Computed values

At the GGA-PBEsol level, titanium-site zirconium (8-fold site) in MoRh2Ti3 in P4/mmm (1/12 substitution) shows an electronic density of states near the Fermi level (within about 0.4 eV) of 0.759 states/eV per atom.
According to r²SCAN, a neutral titanium antisite on the zinc site in Rh9Ti2Zn in P4/mmm (48-site supercell) has an electronic density of states near the Fermi level (within about 0.4 eV) of 0.832 states/eV per atom.
At the HSE06+D3(BJ) level, BiS7Ta4 in Cm (dopant pair: middle) shows an electronic density of states near the Fermi level (within about 0.4 eV) of 0.406 states/eV per atom.
According to r²SCAN, a neutral gallium antisite on the bismuth site in BiGaSr in Pnma (24-site supercell) has an electronic density of states near the Fermi level (within about 0.4 eV) of 0.253 states/eV per atom.
According to OFR2, titanium-site tin in GaNTi2 MAX phase (1/16 substitution) has an electronic density of states near the Fermi level (within about 0.4 eV) of 0.440 states/eV per atom.
At the r²SCAN level, Ti2Fe2RhPtAl2 in P-4m2 shows an electronic density of states near the Fermi level (within about 0.4 eV) of 0.358 states/eV per atom, a spin polarisation near the Fermi level of 63.80 % and a largest atomic spin magnetic moment of 1.248 μB.
According to GGA-PBEsol, Ba substituting for La (next to 4 Pd and 8 Si) in La2PdSi3 in Fmmm (1 in 8) has an electronic density of states near the Fermi level (within about 0.4 eV) of 0.452 states/eV per atom.
At the r²SCAN+SOC level, magnesium-site indium (site 2 of 3) in Ag2BaMg6 in P4/mmm (2.08% In-doped) shows an electronic density of states near the Fermi level (within about 0.4 eV) of 0.464 states/eV per atom.
According to MS-B86bl, a neutral scandium antisite on the zinc site in AlCuScZn in F-43m (32-site supercell) has an electronic density of states near the Fermi level (within about 0.4 eV) of 0.381 states/eV per atom.
At the GGA-PBEsol level, molybdenum-site chromium in MoP3TaW in P-6m2 (1/6 substitution) shows an electronic density of states near the Fermi level (within about 0.4 eV) of 0.433 states/eV per atom.
At the LDA level, Fe3Ge in Pm-3m shows an electronic density of states near the Fermi level (within about 0.4 eV) of 1.109 states/eV per atom, a spin polarisation near the Fermi level of -49.05 % and a largest atomic spin magnetic moment of 1.927 μB. When it is measured, the ordered moment is 2.2 μB (for Fe, by magnetisation measurements).
According to HSE06, Nb substituting for Ta (site 1 of 3) in TiTaC2 in P4mm (1 in 12) has an electronic density of states near the Fermi level (within about 0.4 eV) of 0.220 states/eV per atom.
At the vdW-DF-C09 level, manganese-site germanium (4-fold site) in cubic quadruple perovskite LaMn7O12 (1/14 substitution) shows an electronic density of states near the Fermi level (within about 0.4 eV) of 0.373 states/eV per atom, a spin polarisation near the Fermi level of -8.84 %, a net spin magnetic moment per cell of 52.3 μB and a largest atomic spin magnetic moment of 3.834 μB.
According to optB86b-vdW, a neutral calcium vacancy (site 3 of 4) in Ca7GeN2Sn2 in Cmmm (24-site supercell) has an electronic density of states near the Fermi level (within about 0.4 eV) of 0.428 states/eV per atom.
At the GGA-PBEsol level, a neutral sulfur vacancy (next to 1 Nb and 2 V) in a sheet of MoNbS6V (27-site supercell) (remark: doubtful: the moment doesn't fit the electron count, so bands are partly filled on this k-mesh) shows an electronic density of states near the Fermi level (within about 0.4 eV) of 0.387 states/eV per atom, a spin polarisation near the Fermi level of -1.72 %, a net spin magnetic moment per cell of 1.462 μB and a largest atomic spin magnetic moment of 0.299 μB.
According to GGA-PBEsol, calcium-site hafnium (next to 6 Ba and 6 Ca) in Ba2Ca7 in P-31m (14.3% Hf-doped) has an electronic density of states near the Fermi level (within about 0.4 eV) of 1.526 states/eV per atom.
According to r²SCAN, a neutral tantalum vacancy (site 2 of 2) in PbS6Ta3 in P6_3/mcm (40-site supercell) has an electronic density of states near the Fermi level (within about 0.4 eV) of 0.309 states/eV per atom.
According to SCAN, lead on a lattice site in Al (aluminum) in I4/mmm (1/36 substitution) has an electronic density of states near the Fermi level (within about 0.4 eV) of 0.403 states/eV per atom.
According to GGA-PBEsol, aluminum-site gallium in AlRu3SnY in P-6m2 (1/6 substitution) has an electronic density of states near the Fermi level (within about 0.4 eV) of 1.147 states/eV per atom.
According to HSE06, Au substituting for Zn in MgAgZn2 in I4/mmm (1 in 16) has an electronic density of states near the Fermi level (within about 0.4 eV) of 0.244 states/eV per atom.
At the HSE03 level, zinc-site magnesium in V7Zn in R-3m (1/4 substitution) shows an electronic density of states near the Fermi level (within about 0.4 eV) of 0.865 states/eV per atom.
According to GGA-PBEsol, gold-site silver (next to 12 Au) in Au3Ni in P4/mmm (1/24 substitution) has an electronic density of states near the Fermi level (within about 0.4 eV) of 0.905 states/eV per atom.
According to r²SCAN, a neutral calcium vacancy in CaPdY2 in P4/mmm (32-site supercell) has an electronic density of states near the Fermi level (within about 0.4 eV) of 0.971 states/eV per atom.
According to r²SCAN+SOC, titanium-site germanium (6-fold site) in epsilon-titanium monoxide (1/18 substitution) has an electronic density of states near the Fermi level (within about 0.4 eV) of 0.176 states/eV per atom.
According to r²SCAN, AlHf3N in Cmcm has an electronic density of states near the Fermi level (within about 0.4 eV) of 0.459 states/eV per atom, an arithmetic mean of the Voigt and Reuss shear moduli of 107.7 GPa, a Hill-averaged Young's modulus of 264.7 GPa, a VRH Poisson's ratio of 0.229, a polycrystalline longitudinal elastic wave velocity vl of 5.156 km/s and an aggregate shear-wave velocity VS of 3.058 km/s. When AlHf3N (phase not stated) is measured, the shear modulus is 100 GPa (ceramic) and the Young's modulus is 246 GPa (ceramic).
At the r²SCAN+SOC level, tungsten-site iridium in WB (tungsten monoboride) in C2/c (1/14 substitution) shows an electronic density of states near the Fermi level (within about 0.4 eV) of 0.365 states/eV per atom.
At the HSE12 level, titanium-site niobium in FeTi2V3 in R-3m (12.5% Nb-doped) shows an electronic density of states near the Fermi level (within about 0.4 eV) of 0.426 states/eV per atom.
At the rev-vdW-DF2 level, a neutral Si vacancy (site 3 of 7) in PdNi7GeSi7 in Pm (32-atom cell) shows an electronic density of states near the Fermi level (within about 0.4 eV) of 0.311 states/eV per atom.
At the TASK level, Nb4S16TaW2Zr in Amm2 shows an electronic density of states near the Fermi level (within about 0.4 eV) of 0.405 states/eV per atom.
According to r²SCAN+rVV10, a neutral N interstitial in CuNi5Te8 in I-4m2 (28-atom cell) has an electronic density of states near the Fermi level (within about 0.4 eV) of 0.537 states/eV per atom.
At the HSE06 level, indium-site mercury in Bi5InLa2 in Cmmm (1/4 substitution) shows an electronic density of states near the Fermi level (within about 0.4 eV) of 0.502 states/eV per atom.
According to r²SCAN, Hf2N3Sc2 in P-1 has an electronic density of states near the Fermi level (within about 0.4 eV) of 0.309 states/eV per atom.